r²SCAN gives MoV (Cmmm) an interband ε2 at 3 eV of 23 and an interband ε2 at 5 eV of 14. r²SCAN gives CoCeGe2 (Cmcm) an average partial charge on cerium by Bader partitioning of 1.50 e, an average partial charge on cobalt by Bader partitioning of -0.42 e and an average partial charge on germanium by Bader partitioning of -0.54 e. r²SCAN predicts that ordered CaIn0.25Ga0.75 (Pmm2) has a closest Ga–Ga contact distance of 2.73 Å, a shortest In–Ga bond length of 2.80 Å, a shortest Ca–Ga bond length of 3.16 Å and a shortest Ca–In bond length of 3.20 Å. r²SCAN predicts that Al3LiCs2F12 (R-3m) has an elastic stiffness constant C11 of 137 GPa, an elastic stiffness constant C12 of 41.8 GPa, an elastic stiffness constant C13 of 26.2 GPa, an elastic stiffness constant C33 of 83.4 GPa, an elastic stiffness constant C44 of 23.8 GPa and an elastic stiffness constant C14 of -6.3 GPa. r2SCAN with spin–orbit coupling predicts that Cs2TeI4Cl2 (I4/mmm) has a valence-band spin splitting of 0.00 meV, a k-linear spin-splitting coefficient of the valence band of 0.00 eV Å, a spin-splitting energy ΔE (CB) of 0.00 meV and a spin-splitting coefficient α for conduction electrons of 0.00 eV Å. r²SCAN predicts that TiPd6Zn5 (P2/m) has a shortest Pd–Zn bond length of 2.64 Å and a shortest Ti–Pd bond length of 2.65 Å. r2SCAN+U gives InNiO3 (Pnma) a 3d-projected electron count per Ni site in the occupied bands of 8.1, an occupied Ni 3d band centre relative to EF of -3.66 eV, a 5s-projected electron count per In site in the occupied bands of 0.6, an occupied In 5s band centre relative to EF of -5.45 eV, a 5p-projected electron count per In site in the occupied bands of 0.7 and an occupied In 5p band centre relative to EF of -4.03 eV. r2SCAN with spin–orbit coupling predicts that Li2PdBr6 (P-31m) has an Eg (r2SCAN+SOC) of 1.19 eV. r²SCAN gives AlGa5Rh6 (Immm) an elastic stiffness constant C11 of 327 GPa, an elastic stiffness constant C12 of 168 GPa, an elastic stiffness constant C13 of 145 GPa, an elastic stiffness constant C22 of 291 GPa, an elastic stiffness constant C23 of 168 GPa and an elastic stiffness constant C33 of 327 GPa. r2SCAN+U gives PuCd2O5 (Cmcm) a 2p-projected electron count per O site in the occupied bands of 4.8 and an occupied O 2p band centre relative to the VBM of -2.48 eV. r²SCAN gives Sr3Mg2Ag4 (C2/m) a B0 of 37 GPa. r²SCAN predicts that TaBiO4 (C2/c) has a ΔE(VB1–VB2) of 0.46 eV. r2SCAN+rVV10 predicts that TcCs2I5Br (I4mm) has a mn* parallel to the (001) plane of 2.4 m0 and a me* along c of 1.3 m0. r²SCAN predicts that BaIrZn2In (P4/mmm) has a 5s-projected electron count per In site in the occupied bands of 1.5, an occupied In 5s band centre relative to EF of -5.84 eV, a 5p-projected electron count per In site in the occupied bands of 2.7 and an occupied In 5p band centre relative to EF of -2.57 eV. r2SCAN+U gives NbTiO4 (P21/c) an average partial charge on titanium by Bader partitioning of 2.12 e, an average partial charge on niobium by Bader partitioning of 2.90 e and an average partial charge on oxygen by Bader partitioning of -1.26 e. r²SCAN gives AlAuTa (I4mm) a bare Drude plasma energy of 4.30 eV, a minimum Drude plasma frequency over polarization directions of 3.17 eV, a lowest bulk plasmon energy of 17.36 eV, a solar absorptance αs (opaque) of 44 %, a daylight transmission at 10 nm thickness of 20 % and a width of the energy range where the principal components of Re ε differ in sign of 0.00 eV. r2SCAN+U predicts that Ca2TiWO6 (P-1) has a B0 of 185 GPa. r²SCAN predicts that Pd4AgBi (C2/m) has a G of 33.3 GPa, an E-modulus of 92.5 GPa, a Poisson ratio of 0.39, a density ρ of 12.2 g/cm^3, a bulk modulus −V(∂P/∂V) of 140 GPa and a universal elastic anisotropy (AU) of 1.2. r²SCAN gives MgRb2H3F (Immm) an effective hole mass parallel to a of 0.81 m0, a b-axis hole effective mass of 2.7 m0 and a mh* along c of 25 m0. HSE06 gives MnSrCsS4 (P21/m) a theoretical smallest valence-to-conduction band separation at the same k-point of 1.21 eV. r²SCAN predicts that PuSbO6H2 (P-1) has an E_form of -1.85 eV/atom. r²SCAN gives Al4FeY2Ge2 (I4/mmm) a 4s-projected electron count per Ge site in the occupied bands of 1.3, an occupied Ge 4s band centre relative to EF of -8.69 eV, a 4p-projected electron count per Ge site in the occupied bands of 3.0 and an occupied Ge 4p band centre relative to EF of -2.79 eV. r²SCAN gives La2SrGe6 (P6/mmm) an elastic stiffness constant C11 of 76.0 GPa, an elastic stiffness constant C12 of 75.5 GPa, an elastic stiffness constant C13 of 34.3 GPa, an elastic stiffness constant C33 of 94.1 GPa and an elastic stiffness constant C44 of 35.9 GPa. HSE06 predicts that CrPS4 (C2/m) has a theoretical band gap Eg of 2.21 eV. As measured, CrPS4 (C2/m) has an optical gap of 1.4 eV (optical absorption edge). r²SCAN predicts that Pt2Ge5 (C2/c) has an elastic stiffness constant C11 of 228 GPa, an elastic stiffness constant C12 of 57.4 GPa, an elastic stiffness constant C13 of 90.1 GPa, an elastic stiffness constant C22 of 265 GPa, an elastic stiffness constant C23 of 64.5 GPa and an elastic stiffness constant C33 of 196 GPa. r²SCAN gives SrSi7P10 (P1) a mean Sr Bader volume of 21.2 Å3, a mean Si Bader volume of 8.8 Å3 and a mean P Bader volume of 28.4 Å3. r²SCAN predicts that PtPd4Y5 (P4/mmm) has a R(450 nm) of 34 %, a R(550 nm) of 47 %, a R(633 nm) of 59 % and a R(650 nm) of 60 %. r2SCAN+rVV10 predicts that Pb3O2(TeO3) (Cmc21) has a 6s-projected electron count per Pb site in the occupied bands of 1.7, an occupied Pb 6s band centre relative to the VBM of -5.75 eV, a 6p-projected electron count per Pb site in the occupied bands of 1.1, an occupied Pb 6p band centre relative to the VBM of -2.63 eV, a 5s-projected electron count per Te site in the occupied bands of 1.3 and an occupied Te 5s band centre relative to the VBM of -8.54 eV. r²SCAN predicts that PdCoLaAs2 (P4/nmm) has a volume-normalised absorption cross-section of a small spherical particle in water over 400–700 nm of 16 μm²/μm³ and a volume-normalised absorption cross-section of a small spherical particle in water over 700–1350 nm of 8.0 μm²/μm³. r2SCAN+rVV10 gives SnY4AsTe2 (P2/m) an occupied As 4s band centre relative to EF of -11.27 eV, a 4p-projected electron count per As site in the occupied bands of 4.0, an occupied As 4p band centre relative to EF of -3.19 eV, a 5s-projected electron count per Te site in the occupied bands of 1.6, an occupied Te 5s band centre relative to EF of -12.47 eV and a 5p-projected electron count per Te site in the occupied bands of 4.6. r²SCAN gives Nb3Mg5N8 (R-3m) a worst-axis ρ0λ of 32.9 ×10⁻¹⁶ Ω m². r²SCAN gives SnSrBa (Pnma) a ratio of bulk modulus to shear modulus of 1.62, a longitudinal sound velocity vL of 3.21 km/s, a shear sound velocity of 1.87 km/s, an average sound velocity of 2.08 km/s, a Debye temperature of 178 K and a minimum lattice thermal conductivity κ_min of 0.32 W m⁻¹ K⁻¹.